Calculations on MgOsO$_{4}$ [P2/c, No. 13] with DFT-r2SCAN yield a density of states N(E) averaged over approximately E$_{F}$ ± 0.4 eV of 0.558 states/eV per atom.
With DFT-r2SCAN, we obtain for Ag at the Ir position (AgIr) (8-fold site) in Ti$_{2}$FeIr$_{2}$PdAl$_{2}$ [P$\bar{4}$m2, No. 115] (1 of 8 replaced) an energy of substitution of 2.71 eV.
With SevenNet-l3i5 (machine-learned potential), we obtain for Sc$_{3}$Te [Cmcm, No. 63] a bulk modulus of 68 GPa.
Calculations on CaBiO$_{3}$ [R3, No. 146] with DFT-r2SCAN yield a cell parameter a of 5.881 Å and a c-axis length of 14.83 Å.
Calculations on Ti2Ga [Cmcm] with DFT-HSE06 (remark: doubtful: it includes the strain energy of another functional's geometry) yield a formation energy of -0.38 eV atom⁻¹. In experiments on Ti2Ga (P63/mmc), the formation enthalpy is -117 kJ/mol (powder, 298 K, direct synthesis calorimetry).
With DFT-r2SCAN, we obtain for Al at the Ge position (AlGe) (site 3 of 3) in Rh$_{4}$Ge$_{3}$Si [Pm, No. 6] (1 of 12 replaced) an energy of substitution of -0.39 eV.
With HISS, we obtain for Sb at the Bi position (SbBi) in Ti$_{6}$ZnBi [P$\bar{6}$m2, No. 187] (1 of 6 replaced) a density of states N(E) averaged over approximately E$_{F}$ ± 0.4 eV of 0.630 states/eV per atom.
With DFT-PBEsol, we obtain for Ga3Al2NP4 [Cm] a formation energy of -0.45 eV atom⁻¹.
Calculations on the (110) surface of Co$_{3}$Pt$_{5}$ [P4/mmm, No. 123] (slab thickness = 3.8 Å) with DFT-r2SCAN yield a work function φ of 5.33 eV.
Calculations on Cd$_{2}$HgO$_{3}$ [Imm2, No. 44] with DFT-PBEsol yield an isotropic shear modulus μ (Hill approximation) of 10.75 GPa, a Young's modulus (Voigt–Reuss–Hill average) of 31.16 GPa, a Poisson's ratio ν$_{H}$ in the Hill approximation of 0.449, a longitudinal acoustic velocity (polycrystalline average) of 3.854 km s⁻¹, an isotropic aggregate V$_{S}$ of 1.173 km s⁻¹ and a Debye temperature from elastic constants of 155.5 K.
With DFT-PBEsol, we obtain for ZnAl$_{2}$SnN$_{4}$ [Pm, No. 6] a mean bond length at the Al site for 4-fold coordination of 1.931 Å.
Calculations on B2 FeAl with PBEsol+DMFT yield a long-time d-shell moment in the paramagnet (maximum over sites) of 0.571 Bohr magnetons and a highest instantaneous on-site magnetic moment of the d electrons of 1.725 Bohr magnetons.
With DFT-r2SCAN, we obtain for Bi at the Fe position (BiFe) in FeGa$_{3}$ [P4$_{2}$/mnm, No. 136] (1 of 8 replaced) an average distance from the dopant site to its 9 nearest neighbors of 3.094 Å and a relative variation of the volume per atom of 8.277 %.
With DFT-HSE06, we obtain for UPTe [I4/mmm, No. 139] a density of states N(E) averaged over approximately E$_{F}$ ± 0.4 eV of 0.351 states/eV per atom, an electron spin polarization in an energy window around E$_{F}$ of 40.10 % and a largest single-site spin moment (m$_{max}$) of 1.947 Bohr magnetons. In the lab, UPTe (I4/mmm) shows an ordered moment of 1.4 μB (UGeTe type, for U).
With PBEsol+DMFT, we obtain for the (100) surface of ZrCoPt2 [I4/mmm] (7.8 Å film) a long-time d-shell moment in the paramagnet (maximum over sites) of 1.891 Bohr magnetons and a highest instantaneous on-site magnetic moment of the d electrons of 1.984 Bohr magnetons.
With MACE-MPA-0 (machine-learned potential), we obtain for Rb$_{3}$CoH$_{6}$ [Fm$\bar{3}$m, No. 225] a mean atomic volume of 15.0 Å³ per atom.